Simulation summary

C11b MoGe2, +3.6% shear deformation between [100] and [001] | GGA-PBEsol | density of states within about 0.2 eV of the Fermi energy: 0.234 states/eV per atom | avg. Fermi velocity vF: 4.028 10⁵ m/s
cubic PdSe2, +1.5% isotropic strain within the (010) plane | r²SCAN+rVV10 | density of states within about 0.4 eV of the Fermi energy: 0.567 states/eV per atom | ΔE vs. the undeformed cell: 1.871 meV per atom | mean in-plane stress σ∥ (positive = tensile): 1.128 GPa
Y3TaO7 (C2221) | GGA-PBEsol | cell volume per atom: 13.1 Å3/atom [observed: volume = 13.17 Å³/atom (diffraction)]
siderite (FeCO3) (R-3c, No. 167), in the MnCO3 lattice | GGA-PBEsol | largest local spin magnetic moment μ_spin: 3.478 μ_B [observed: unstrained FeCO3 (calcite type, R-3c): ordered moment = 5 μB (for Fe, neutron diffraction)]